DFT results

RbErS2 [P63/mmc, hexagonal], at the lattice parameters of CsErS2; HSE06; max. atomic spin moment ms: 2.998 μB
LiLu2FeO6 [R-3], spins up-up-down; r²SCAN; max. atomic spin moment ms: 2.375 μB; energy difference E − E(ferromagnetic start): -7.497 meV per Fe atom
MnSn2O2Cl2 [C2/m, monoclinic], two-up, one-down spin sequence; LDA; max. atomic spin moment ms: 4.154 μB; relative total energy (ferromagnetic start = 0): -25.16 meV per Mn atom
OsS2Br12 [C2/m, monoclinic]; MS0; max. atomic spin moment ms: 1.420 μB
NdMgPO [R-3m, rhombohedral]; GGA-PBEsol; max. atomic spin moment ms: 2.846 μB
Mg2FeO4 [Cmmm, orthorhombic], two-up, one-down spin sequence; MS-B86bl; max. atomic spin moment ms: 1.823 μB; energy difference E − E(ferromagnetic start): -154.9 meV per Fe atom
La2NiO4 [I4/mmm], +1.5% uniaxial strain along [001]; LDA+U (remark: not the ground state); max. atomic spin moment ms: 1.774 μB; vs measured: unstrained La2NiO4 (P42/ncm): ordered moment = 1.7 μB (for Ni, roughly)
cubic quadruple perovskite SrMn7O12, -3% (001) biaxial strain, out-of-plane dimension fixed; GGA-PBEsol; max. atomic spin moment ms: 3.652 μB; energy difference ΔE with respect to the unstrained lattice: 25.48 meV atom⁻¹; ⟨σ∥⟩ (tension positive): -10.53 GPa
SrCuCrS3 [P21/m, monoclinic], spin spiral, turn angle 90°; WC; max. atomic spin moment ms: 2.531 μB; relative energy (ferromagnetic start = 0): 40.49 meV per Cr atom
Mn5S6 [P-31c]; HSE06 (remark: not the ground state); max. atomic spin moment ms: 4.451 μB
SrNiYTaO6 [F-43m, cubic]; PBEsol+U; max. atomic spin moment ms: 1.693 μB
CdMn3Se2Te2 [R3m, rhombohedral], under an applied pressure of 1.5 GPa; HISS (remark: not the ground state); max. atomic spin moment ms: 4.629 μB
NaTbSe2 [R-3m, rhombohedral], biaxial ε∥ = -1.5%, (11-20) plane; EV93; max. atomic spin moment ms: 5.757 μB
CrNi [Pm-3m]; GGA-PBEsol; max. atomic spin moment ms: 2.396 μB
CsOsBr6 [R-3m, rhombohedral], under an applied pressure of 1 GPa; rSCAN; max. atomic spin moment ms: 2.057 μB
CsCrSb2S7 [C2, monoclinic], spin spiral, turn angle 120°; GGA-PBEsol; max. atomic spin moment ms: 2.518 μB; relative energy (ferromagnetic start = 0): 0.749 meV per Cr atom
AgCrTe2 [Cm]; LAK (remark: not the ground state); max. atomic spin moment ms: 3.213 μB
MgMn3Hg2Te6 [C2]; HSE06; max. atomic spin moment ms: 4.531 μB
FePd2Cu [I4/mmm, tetragonal], spin spiral, turn angle 90°; WC; max. atomic spin moment ms: 3.169 μB; energy difference E − E(ferromagnetic start): 87.96 meV per Fe atom
Tl2FeSe2 [Ibam, orthorhombic]; r²SCAN (remark: not the ground state); max. atomic spin moment ms: 3.378 μB
fergusonite GdNbO4; GGA-PBEsol; max. atomic spin moment ms: 6.783 μB
W3MoCu2Co10 [P4/mmm, tetragonal], under an applied pressure of 5 GPa; r²SCAN (remark: doubtful: a reported test of magnetic order or of stability may not show what is said of it); max. atomic spin moment ms: 1.633 μB
monoclinic MnGeO3, ferromagnetic; B1WC; max. atomic spin moment ms: 4.562 μB; vs measured: MnGeO3 (C2/c): ordered moment = 4.29 μB (for Mn, 4 K, neutron powder diffraction)
Cs2MgMnAg2S4 [C222, orthorhombic]; HSE06; max. atomic spin moment ms: 4.442 μB; median photon energy of the optical transitions: 7.154 eV
RuAgF6 [P-31c], at 20 GPa; r²SCAN; max. atomic spin moment ms: 1.622 μB
V2Sn2S7Se [P3m1, trigonal], at the lattice parameters of Nb2Sn2S7Se; LDA; max. atomic spin moment ms: 1.089 μB
Ba2FeTaO6 [P4/mmm, tetragonal], biaxial ε∥ = -0.8%, (001) plane; HSE12s (remark: not the ground state); max. atomic spin moment ms: 4.342 μB
CsOsF6 [R-3m, rhombohedral], under uniaxial strain of +0.5% in the [1-100] direction; r²SCAN; max. atomic spin moment ms: 2.286 μB; energy difference ΔE with respect to the unstrained lattice: -0.046 meV atom⁻¹; uniaxial normal stress (compression negative): 0.137 GPa
CoSnF6 [R-3, rhombohedral]; HSE06; max. atomic spin moment ms: 2.794 μB
Ag2CoGeSe4 [Pmn21, orthorhombic], parallel spins; r²SCAN; max. atomic spin moment ms: 2.341 μB
UAuSb2 [P4/nmm, tetragonal], biaxial ε∥ = +1%, (001) plane; HSEsol (remark: doubtful: the result may have an error that comes from the set-up or the analysis); max. atomic spin moment ms: 2.255 μB
Y4Fe3Bi8 [P-4m2, tetragonal]; GGA-PBE; max. atomic spin moment ms: 2.000 μB